DFT results

BaRuPtO6 (P312) by HSE06 → net moment 0.22 μB/atom
PbIn2SnO6 (R-3) by r²SCANh → calculated smallest direct gap 3.118 eV
ordered Sn0.25Si0.75Se2 (C2) by N12 → energy of formation -0.40 eV/atom
LiVTe2 (P-6m2) by MGGAC → density of states within about 0.4 eV of the Fermi level 0.589 states/eV per atom
NiAs-type niobium monosulfide (P63/mmc), +3% uniaxial strain parallel to [1-100] by r²SCAN → volume 15.8 Å³/atom; vs lab value: unstrained NbS (P63/mmc): volume = 15.42 Å³/atom (diffraction)
ilmenite zinc metastannate, uniaxially strained by +1% along [0001], zero transverse strain by r²SCAN → mean electron mass 0.22 m_e
Mn3Hg3S4Te2 (P3m1) by PBEsol → net moment 1.24 μB/atom
GaBN2 (P-6m2), at 3 GPa by PET-MAD-S 1.6+D3(BJ) (machine-learned potential) → volume 11.4 Å³/atom
tetragonal molybdenum monoboride, +2% uniaxial strain parallel to [001] by vdW-DF2 → density of states within about 0.2 eV of the Fermi level 0.388 states/eV per atom, energy relative to the unstrained cell 4.695 meV/atom, uniaxial stress, positive in tension 6.810 GPa
PbSnO3 (C2/m), at 6 GPa by r²SCAN → density 8.688 g/cm³, mean distance to the nearest neighbour 2.078 Å, shortest distance from Pb to another atom 2.241 Å; vs lab value: PbSnO3 (phase not stated) at ambient pressure: density = 8.1 g/cm³
BaSrHgP2 (Cmc21) by LDA → mean electron mass 0.15 m_e
CaZrN2 (P4/nmm) by PBEsol → onset of strong absorption (10 per μm) 2.795 eV, reflectance at 589 nm 25.02 %, refractive index at 589 nm 2.993, extinction coefficient at 589 nm 0.157, refractive index at 193 nm 2.190, extinction coefficient at 193 nm 1.542